Calculated properties

[r2SCAN+rVV10] CaSrGe2Se4 (space group P2/m): volume = 25.3 Å³ per atom
[vdW-DF-cx] Cu4LiRh (space group F-43m): volume = 12.5 Å³ per atom
[GGA-PBEsol] MgCN2 (space group R-3m), ε_[11-20] = -2%, uniaxial: volume = 10.7 Å³ per atom
[WC] SnPdS2 (space group R-3m): volume = 18.6 Å³ per atom
[r2SCAN meta-GGA] Ti2TaN3 (space group P31m): volume = 12.4 Å³ per atom
[DFT-LDA] C (space group Fd-3m): volume = 5.5 Å³ per atom [observed: volume = 5.67 Å³/atom (diffraction)]
[HSE06 hybrid DFT] Zn2Pt6N (space group P4/mmm): volume = 14.4 Å³ per atom
[MACE-MPA-0 (machine-learned potential)] Na2CsNbO4 (space group I-42m): volume = 18.9 Å³ per atom